Calculated properties

[EAM (force field)] PtPdNi2 [R3m]: atomic volume = 12.9 A^3/atom
[DFT (PBEsol)] Ti3Co2Ni2Zn [Cm]: atomic volume = 12.5 A^3/atom
[PET-OMat-S (machine-learned potential)] Hf4TiN5 [I4/m]: atomic volume = 11.3 A^3/atom
[PET-OMat-S (machine-learned potential)] BeHg2S3 [Cmc21]: atomic volume = 21.8 A^3/atom
[DFT (PBEsol)] Ga2Al2NP3 [P3m1]: atomic volume = 17.7 A^3/atom
[MACE-MPA-0 (machine-learned potential)] Pd7PbAs2 [Fmmm]: atomic volume = 17.3 A^3/atom
[MACE-MPA-0 (machine-learned potential)] AlSiP3 [Pnma]: atomic volume = 18.2 A^3/atom; vs experimental value: volume 17.61 Å³/atom (diffraction)
[EAM (force field)] Co6PdPtNi [Cm]: atomic volume = 11.9 A^3/atom
[r2SCAN meta-GGA] La8Bi2Sb3AsTe2 [P-1]: atomic volume = 34.7 A^3/atom
[DFT (PBEsol)] Tl2NiBr4 [P4/mmm]: atomic volume = 32.3 A^3/atom
[PET-OMat-S (machine-learned potential)] RhPtNi2 [P4mm]: atomic volume = 12.9 A^3/atom
[PET-OMat-S (machine-learned potential)] TiAu2 [P4/nmm]: atomic volume = 17.5 A^3/atom; vs experimental value: TiAu2 (I4/mmm): volume 16.74 Å³/atom (diffraction)
[PBEsol+D3] Cs8Ag3AuBi4 [C2/m]: atomic volume = 39.5 A^3/atom
[r2SCAN meta-GGA] geikielite (MgTiO3) [R-3]: atomic volume = 10.2 A^3/atom; vs experimental value: volume 10.25 Å³/atom (diffraction)
[EAM (force field)] Fe7Co [P-6m2]: atomic volume = 11.7 A^3/atom
[r2SCAN meta-GGA] FeCoNi3 [Cmcm]: atomic volume = 10.8 A^3/atom
[DFT (PBEsol)] YSc2S3 [P-3m1]: atomic volume = 18.1 A^3/atom
[HSE06 hybrid DFT] CaCu2S2 [P-3m1]: atomic volume = 17.5 A^3/atom
[DFT (PBEsol)] FeTa2O6 [C2/m]: atomic volume = 12.1 A^3/atom; vs experimental value: FeTa2O6 (P42/mnm): volume 11.52 Å³/atom (diffraction)
[r2SCAN meta-GGA] Mg2PtSn [P4/mmm]: atomic volume = 19.2 A^3/atom
[DFT (PBEsol)] Pb2TiNbO6 [P4/mmm]: atomic volume = 12.6 A^3/atom
[DFT (PBEsol)] FeB [Pnma]: atomic volume = 7.7 A^3/atom; vs experimental value: volume 8.23 Å³/atom (300 K, diffraction)
[DFT (PBEsol)] NiRu2Cu2Al5 [Cm]: atomic volume = 13.9 A^3/atom
[SevenNet-0 (machine-learned potential)] Ba3Ru2ZnO9 [P-3m1]: atomic volume = 13.7 A^3/atom
[BEEF-vdW] Ga4P2SbAs [Pm]: atomic volume = 24.0 A^3/atom
[PET-MAD-S 1.6 (machine-learned potential)] Au3Ag2In [Pmmn]: atomic volume = 18.3 A^3/atom
[DFT (PBEsol)] SnGeBi2Se5 [Cm]: atomic volume = 27.7 A^3/atom
[DFT (PBEsol)] Nb3Ag2 [I4/mmm]: atomic volume = 17.2 A^3/atom
[rSCAN] Ag2AuVSe4 [P-42m]: atomic volume = 28.7 A^3/atom
[DFT (PBEsol)] CsMgTlTe2 [C2/m]: atomic volume = 39.0 A^3/atom
[r2SCAN meta-GGA] Fe8Si7Ge [R3]: atomic volume = 10.8 A^3/atom
[DFT (PBEsol)] Ti7Ni6 [R-3m]: atomic volume = 13.2 A^3/atom